Calculated properties

skutterudite YRu₄P₁₂ by PBEsol → volume 15.1 A^3/atom
monoclinic Cs₂NbBr₂I₄ in C2/m, monoclinic by PBEsol → volume 38.6 A^3/atom
orthorhombic Sr₂AgZn in Amm2, orthorhombic by r2SCAN → volume 31.7 A^3/atom
rhombohedral TaNiSi in R-3m, rhombohedral by PBEsol → volume 14.9 A^3/atom
Ti2Ni3Si4 in P-3m1 by r2SCAN → volume 14.0 A^3/atom
tetragonal hafnium germanate (HfGeO₄) in I4₁/amd, tetragonal by MS2 → volume 11.4 A^3/atom [experiment: HfGeO4 (I41/a): volume 10.34 Å³/atom (diffraction)]
monoclinic NbAl₄ in Cm, monoclinic by SevenNet-l3i5 (machine-learned potential) → volume 17.0 A^3/atom
ZrVMo2N4 in P2/m by r2SCAN → volume 10.2 A^3/atom
orthorhombic Ga₂TiO₅ in Cmcm, orthorhombic by PBEsol → volume 11.1 A^3/atom
L12 AuCu₃ by PBEsol → volume 12.8 A^3/atom [experiment: volume 13.08 Å³/atom (diffraction)]
orthorhombic Ca₂SnS₂O₂ in Pbam, orthorhombic by r2SCAN → volume 18.1 A^3/atom
cubic NaAg₃ZrSe₄ in P-43m, cubic by GAM → volume 30.8 A^3/atom
tetragonal MnCo₂Ge in I4/mmm, tetragonal by r2SCAN → volume 11.5 A^3/atom
tetragonal HfTi₃Pt₁₈In₂ in I4mm, tetragonal by r2SCAN → volume 15.6 A^3/atom
YCu2Zn in Pnma by PBEsol → volume 16.2 A^3/atom
CsRb4F5 in C2/m by HSE06 → volume 24.0 A^3/atom